Within r²SCAN, Ni<sub>5</sub>PdSi<sub>3</sub> (Amm2, orthorhombic) (remark: doubtful: the cell and its end members may not have kept one structure) is found to have a ΔH<sub>mix</sub> relative to Pd<sub>2</sub>Si (P-62m) and Ni<sub>2</sub>Si (P-62m) of 52.33 meV atom⁻¹. Within r²SCAN, CoFe<sub>2</sub>Mn (P-6m2, hexagonal) (remark: doubtful) is found to have an E<sub>form</sub> of 0.19 eV atom⁻¹. Within HSE, a P<sub>As</sub> center in AsBaGaRh<sub>2</sub> (I4mm, tetragonal) (substitution level 1/5) (remark: doubtful: it includes the strain energy of another functional's geometry) is found to have a substitution energy E<sub>sub</sub> of -0.45 eV. The (100) surface of BaNiO2 (Cmcm) (11.3 Å film) was studied in HSE (remark: doubtful: it includes the strain energy of another functional's geometry), where its γ<sub>surf</sub> equals 1.20 J m-2. Within HISS, a Co<sub>Hg</sub> center in velikite (Cu<sub>2</sub>HgS<sub>4</sub>Sn) (substitution level 1/4) is found to have a computed maximum bandgap in the neighbourhood of the Fermi energy of 1.544 eV, a computed HOMO-LUMO gap of 1.544 eV, a total magnetic moment per cell of 3 μ_B and a maximum site-projected spin moment of 2.651 μ_B. As measured, undoped Cu2HgS4Sn (I-42m) has a band gap of 0.9 eV (powder, diffuse reflectance). CsLuTe2 (P63/mmc) was studied in r²SCAN, where its conduction-band effective mass equals 0.44 m_0. Within DFT-LDA, a two-dimensional crystal of Pt<sub>3</sub>S<sub>2</sub>Se<sub>4</sub> is found to have an ionisation energy of 5.97 eV. Hg<sub>3</sub>MgS<sub>3</sub>Se(11-20) (R3m, rhombohedral) (d<sub>slab</sub> = 10.4 Å) was studied in HSE, where its ionisation energy equals 6.09 eV.